First-principles data

We ran HSE06+D3 on LaIr₂ in Fd-3m and found that its formation energy is -0.83 eV/atom.
As measured, SeCl4 (C2/c) has a formation enthalpy of -188.3 kJ/mol (298 K). We ran DFT-HSE06 on β-SeCl₄ (remark: it relaxed far from the starting structure) and found that its formation energy is -0.34 eV/atom.
When Y₅Si₃ in P6₃/mcm is calculated with rVV10, the formation energy is -0.66 eV/atom.
As measured, La2O2S (P-3m1) has a formation enthalpy of -1724 kJ/mol (powder, average of compiled experimental values). When hexagonal La₂O₂S is calculated with DFT-HSE06, the formation energy is -3.34 eV/atom.
When CsAg5Te3 in P42/mnm is calculated with HSE06, corrected for spin-orbit coupling, the formation energy is -0.41 eV/atom.
When KSi₂P₃ in C2/c is calculated with DFT-HSE06, the formation energy is -0.41 eV/atom.
When LiH (Fm-3m) is measured, the formation enthalpy is -21.61 kcal/mol, or -0.4686 eV/atom (rock-salt, 298 K). When LiH in Fm-3m is calculated with DFT-HSE06, the formation energy is -0.45 eV/atom.
We ran DFT-PBEsol on Tl3AsSe3 in R3m and found that its formation energy is -0.26 eV/atom.
We ran MS2 on Ce₃Pd₃Bi₄ in I-43d and found that its formation energy is -0.82 eV/atom.
When BaSm2CuO5 in Pnma is calculated with PBE+D3, the formation energy is -2.69 eV/atom.
As measured, IrO2 (P42/mnm) has a formation enthalpy of -57.7 kcal/mol (TiO2 type, 298 K). We ran BLYP on IrO2 in P42/mnm and found that its formation energy is -0.90 eV/atom.
In the lab, Hg2SO4 (P2/c) shows a formation enthalpy of -740 kJ/mol (298.15 K, CODATA evaluation of measurements). When Hg2SO4 in P2/c is calculated with MS2, the formation energy is -0.94 eV/atom.